When NiPt2B2 [R-3m] is calculated with DFT (PBE), the ΔHf is -0.1 eV per atom.
When the (101̄0) surface of Pt1 Rh1 Sb2 [P3̄m1] is calculated with learned potential, on a structure that it relaxed and DFT didn't, the machine-learning force field (MLFF) adsorption energy ΔE_ads of C at a geometry relaxed only with the MLFF is 4.12 eV, the CH₃ adsorption energy from a machine learning potential (structure relaxed with that potential, not DFT) is 0.75 eV and the MLIP-predicted ΔE_C* − ΔE_CH₃* on a structure relaxed with the MLIP only is 3.36 eV.
When Ga1 O6 Sr3 Y1 [R3̄c] is calculated with DFT (r2SCAN), the magnetization M is 0.0 Bohr magnetons per atom.
When Cd1 F6 Na1 Y1 [Imm2] is calculated with hybrid DFT (HSE06), the calculated bandgap energy is 7.0 eV.
We ran hybrid DFT (HSE06) on Cl2 Tl1 [I4₁/a] and found that its calculated Eg (direct) is 3.09 eV.
We ran r2SCAN on Ca on 3-plane MgS on InP(110) and found that its electron barrier height is -0.399 eV.
We ran r2SCAN+rVV10 on Ge2 Te1 Th2 [I4/mmm] and found that its average volume per atom is 27 Å³/atom.
When C2 Co1 Nd1 [Amm2] is calculated with DFT (r2SCAN), the ΔHf is -0.3 eV per atom.
When the (11-21) surface of ThB2 [P6/mmm] is calculated with DFT (PBE), the γ_surf is 1.9 J/m².
We ran DFT (r2SCAN) on chalcopyrite NaPN₂ and found that its mass density is 3.17 g/cm3, its energy above the lowest-energy combination of other phases is -210 meV per atom and its crystal binding energy relative to isolated atoms is 4.31 eV per atom.
When Ga1 I1 Mg1 O6 [P312] is calculated with r2SCAN+rVV10, the magnetization M is 0.0 Bohr magnetons per atom.
We ran r2SCAN, against HSE06's band edges on a H interstitial (Hᵢ) in Al1 Cu1 Te2 [P4̄m2] and found that its donor level below the CBM is 1.16 eV, its acceptor level of interstitial hydrogen above the valence-band maximum is 0.47 eV and its distance of the deepest charge transition level from the closer band edge is 0.47 eV.
We ran r2SCAN+rVV10, averaged at 300 K on F6 Hg1 Zn2 [P3̄1m] and found that its avg. mh* is 2.57 m₀.
When Ru: the Ru(0001) surface with 3 N and 2 H added, structure 9309a4 is calculated with PBEsol, the energy relative to the initial configuration is -0.20 eV.
When PbHfO3 [Ima2] is calculated with DFT (r2SCAN), the calculated bandgap energy is 3.3 eV. Measurements on PbHfO3 (perovskite, Pbam) find a band gap of 3.4 eV (optical measurement).
We ran DFT (r2SCAN) on the (105) surface of Fe2 Si2 Tb1 [I4/mmm] and found that its γ_surf is 1.9 J/m².
We ran DFT (r2SCAN) on Y2O2Se [P-3m1] and found that its shear modulus μ is 68 GPa and its tensile modulus is 170 GPa.
We ran r2SCAN+rVV10 on Cl6 Cs2 Li1 Sb1 [Fm3̄m] and found that its magnetization M is 0.0 Bohr magnetons per atom.
When Br6 Cd1 Cs2 [P2₁/c] is calculated with r2SCAN+rVV10, the mass density is 4.24 g/cm3 and the crystal binding energy relative to isolated atoms is 2.59 eV per atom.
When the (110) surface of Si1 W1 [P4/nmm] is calculated with DFT (PBE), the work function φ is 4.5 eV.
We ran DFT (PBEsol) on Cu2 In1 Lu1 O4 [P3̄m1] and found that its ΔHf is -1.8 eV per atom.
When Al1 Cs1 O2 [Fd3̄m] is calculated with hybrid DFT (HSE06), the calculated bandgap energy is 6.1 eV.
We ran DFT (r2SCAN) on As1 Mg1 Rh1 [Pnma] and found that its ΔHf is -0.6 eV per atom.
We ran DFT (r2SCAN) on Cs2Li5Pt10 [Amm2] and found that its average volume per atom is 19 Å³/atom.